First-principles data

According to r2SCAN, MgLaNi [C2/m] (at 2 GPa) has a lattice constant a of 11.94 Å, a lattice constant b of 4.506 Å, a lattice constant c of 5.083 Å, a density of 5.500 g/cm³ and a mean distance to the nearest neighbour of 2.626 Å. At the HSE06 level, Zr4Pd4In2BiSb [I-4] ((001) in-plane biaxial strain of +1.5%) shows a lattice constant a of 6.455 Å, a lattice constant c of 12.60 Å, a density of 8.546 g/cm³, a mean distance to the nearest neighbour of 2.748 Å, a shortest distance from Bi to its first shell of neighbours of 2.794 Å and a longest distance from Bi to its first shell of neighbours of 2.794 Å. According to r2SCAN, ordered Sr0.5Ca0.5Ge2O5 [P1] has a lattice constant a of 5.520 Å, a lattice constant b of 5.583 Å, a lattice constant c of 6.924 Å, a density of 5.106 g/cm³ and a mean distance to the nearest neighbour of 1.854 Å. Experiment gives unstrained TiCl2 (P-3m1) a density of 3.13 g/cm³ (298 K, printed as relative density). According to HSE06+D3, TiCl2 [Fmm2] ((010) in-plane biaxial strain of -0.5%) has a lattice constant a of 3.205 Å, a lattice constant b of 12.83 Å, a lattice constant c of 5.540 Å, a density of 3.462 g/cm³, a mean distance to the nearest neighbour of 2.429 Å and a shortest distance from Ti to its first shell of neighbours of 2.429 Å. According to r2SCAN, ordered Sc0.5Ga0.25Al0.25N [I-4] has a lattice constant a of 4.691 Å, a lattice constant c of 9.150 Å, a density of 4.003 g/cm³, a mean distance to the nearest neighbour of 1.963 Å, a shortest distance from Ga to its first shell of neighbours of 1.975 Å and a longest distance from Ga to its first shell of neighbours of 1.975 Å. Experiment gives CS2 (Cmce) a = 6.344, b = 5.524, c = 8.997 Å (single crystal, 143 K, single-crystal X-ray diffraction, on the paper's own axes). Experiment gives unstrained CS2 (Cmce) a density of 1.554 g/cm³. At the HSE06+D3 level, CS2 [Cmce] ((001) in-plane biaxial strain of -2.4%) shows a lattice constant a of 6.475 Å, a lattice constant b of 5.439 Å, a density of 1.445 g/cm³, a mean distance to the nearest neighbour of 1.542 Å, a shortest distance from C to its first shell of neighbours of 1.542 Å and a longest distance from C to its first shell of neighbours of 1.542 Å. At the PBEsol level, ordered Hg0.5Zn0.5Te [P63mc] shows a lattice constant a of 4.444 Å, a lattice constant c of 14.59 Å, a density of 6.936 g/cm³ and a mean distance to the nearest neighbour of 2.680 Å. At the PBEsol level, BiSbSeTe2 [C2] shows a lattice constant a of 10.86 Å, a lattice constant b of 7.815 Å, a lattice constant c of 7.475 Å, a density of 7.239 g/cm³, a mean distance to the nearest neighbour of 2.826 Å and a β of the conventional cell of 105.8 °. At the r2SCAN level, Cs2IrF6 [Fm-3m] ((111) in-plane biaxial strain of +2%) shows a lattice constant a of 9.076 Å, a density of 5.087 g/cm³, a mean distance to the nearest neighbour of 2.231 Å, a shortest distance from Cs to its first shell of neighbours of 3.183 Å, a longest distance from Cs to its first shell of neighbours of 3.263 Å and a strain normal to the (111) plane of -1.863 %. At the r2SCAN level, CoNi3Ge2 [P4mm] shows a lattice constant a of 3.451 Å, a lattice constant c of 6.013 Å, a density of 8.818 g/cm³, a mean distance to the nearest neighbour of 2.311 Å, a shortest distance from Co to its first shell of neighbours of 2.282 Å and a longest distance from Co to its first shell of neighbours of 2.735 Å. According to r2SCAN, SnGe5 [P21/m] ((001) in-plane biaxial strain of +1%) has a lattice constant a of 7.225 Å, a lattice constant b of 4.163 Å, a lattice constant c of 10.04 Å, a density of 5.302 g/cm³, a mean distance to the nearest neighbour of 2.498 Å and a shortest distance from Sn to its first shell of neighbours of 2.611 Å. At the r2SCAN+rVV10 level, GeSn2Zn3O6 [P4mm] (at 2 GPa) shows a lattice constant a of 3.792 Å, a lattice constant c of 11.58 Å, a density of 6.005 g/cm³, a mean distance to the nearest neighbour of 2.033 Å, a shortest distance from Ge to its first shell of neighbours of 2.101 Å and a longest distance from Ge to its first shell of neighbours of 2.101 Å. Experimentally, Ge (P63/mmc) has a = 3.986, c = 6.577 Å (nanostructure, synchrotron X-ray diffraction). Experimentally, unstrained Ge (fcc, Fd-3m) has a density of 5.32 g/cm³ (293 K). At the r2SCAN level, hexagonal-diamond Ge ((11-20) in-plane biaxial strain of +4.5%) shows a lattice constant a of 4.119 Å, a lattice constant c of 6.902 Å, a density of 4.901 g/cm³, a mean distance to the nearest neighbour of 2.490 Å, a shortest distance from Ge to its first shell of neighbours of 2.490 Å and a longest distance from Ge to its first shell of neighbours of 2.566 Å. At the HSE06+D3 level, C6H5BrN2 [P-1] (at 2 GPa) shows a lattice constant a of 6.063 Å, a lattice constant b of 7.397 Å, a lattice constant c of 7.957 Å, a density of 2.008 g/cm³, a mean distance to the nearest neighbour of 1.180 Å and a shortest distance from Br to its first shell of neighbours of 2.078 Å. In experiments on K3CrO8 (I-42m), a = 6.71, c = 7.62 Å (tetragonal) and the density is 2.89 g/cm³ (tetragonal). At the PBEsol level, K3CrO8 [I-42m] shows a lattice constant a of 6.681 Å, a lattice constant c of 7.562 Å, a density of 2.925 g/cm³ and a mean distance to the nearest neighbour of 1.783 Å. At the r2SCAN level, NiAg2Cu4 [R3m] (at 15 GPa) shows a lattice constant a of 2.595 Å, a lattice constant c of 43.40 Å, a density of 10.40 g/cm³, a mean distance to the nearest neighbour of 2.476 Å, a shortest distance from Ni to its first shell of neighbours of 2.411 Å and a longest distance from Ni to its first shell of neighbours of 2.627 Å. At the r2SCAN level, Ge7Si5 [Pm] shows a lattice constant a of 5.560 Å, a lattice constant b of 3.940 Å, a lattice constant c of 11.83 Å, a density of 4.158 g/cm³, a mean distance to the nearest neighbour of 2.390 Å and a β of the conventional cell of 90.00 °. Experiment gives C14H12F12I2N2 (P-1) a = 5.241, b = 9.739, c = 10.387 Å (single crystal, 90 K, single-crystal XRD, on the paper's own axes). According to r2SCAN+D3(BJ), C14H12F12I2N2 [P-1] has a lattice constant a of 5.148 Å, a lattice constant b of 9.672 Å, a lattice constant c of 10.36 Å, a density of 2.320 g/cm³, a mean distance to the nearest neighbour of 1.258 Å and a shortest distance from I to its first shell of neighbours of 2.170 Å. When In2Te (phase not stated) is measured, the density is 6.47 g/cm³. According to r2SCAN, In2Te [Cmcm] has a lattice constant a of 4.394 Å, a lattice constant b of 13.15 Å, a lattice constant c of 6.390 Å, a density of 6.428 g/cm³, a mean distance to the nearest neighbour of 3.073 Å and a shortest distance from In to its first shell of neighbours of 3.059 Å. At the r2SCAN level, BaPtIrSi2 [I-4m2] shows a lattice constant a of 4.044 Å, a lattice constant c of 12.96 Å, a density of 9.103 g/cm³ and a mean distance to the nearest neighbour of 2.612 Å. At the r2SCAN level, MoCu2B4 [Immm] shows a lattice constant a of 3.041 Å, a lattice constant b of 3.202 Å, a lattice constant c of 12.79 Å, a density of 7.102 g/cm³, a mean distance to the nearest neighbour of 1.950 Å and a shortest distance from Cu to its first shell of neighbours of 2.156 Å. According to r2SCAN+D3(BJ), TaPtSe4 [P2/m] (at 1 GPa) has a lattice constant a of 5.833 Å, a lattice constant b of 3.630 Å, a lattice constant c of 6.254 Å, a density of 8.676 g/cm³, a mean distance to the nearest neighbour of 2.543 Å and a shortest distance from Ta to its first shell of neighbours of 2.554 Å. According to r2SCAN, V6WFe [Amm2] ((001) in-plane biaxial strain of -0.5%) has a lattice constant a of 4.196 Å, a lattice constant b of 5.939 Å, a lattice constant c of 8.368 Å, a density of 8.684 g/cm³, a mean distance to the nearest neighbour of 2.547 Å and a shortest distance from V to its first shell of neighbours of 2.533 Å. According to HSE06, SrIn2SnO6 [R-3] ((0001) in-plane biaxial strain of +0.5%) has a lattice constant a of 5.557 Å, a lattice constant c of 17.59 Å, a density of 5.633 g/cm³, a mean distance to the nearest neighbour of 2.148 Å, a shortest distance from Sr to its first shell of neighbours of 2.566 Å and a longest distance from Sr to its first shell of neighbours of 2.566 Å.